cubic AuZrCaLi [F-43m, No. 216]; GGA-PBEsol; theoretical band gap 0.0 eV
tetragonal ZnCu$_2$I$_4$ [P-42m, No. 111]; HSE; theoretical band gap 2.8 eV [experiment: ZnCu2I4 (I-42m): band gap 3.1 eV (film, optical absorption)]
CsPbBr3 [R-3c]; GGA-PBEsol; theoretical band gap 1.8 eV
orthorhombic ZnHgMg$_2$Te$_4$ [Pmm2, No. 25]; HSE; theoretical band gap 1.8 eV
tetragonal perovskite TiPbO$_3$, (110) biaxial strain, ε = +1.5%; r²SCAN; theoretical band gap 2.1 eV
tetragonal Sc$_2$LiNaSe$_4$ [I-4, No. 82]; HSE; theoretical band gap 3.4 eV
Cs2YbCl4 [I4/mmm], at 4.5 GPa; M06-HF (remark: 4f levels left out); theoretical band gap 11.3 eV
trigonal Zn$_2$Au$_2$ZrSr [P-3m1, No. 164]; HSE; theoretical band gap 0.0 eV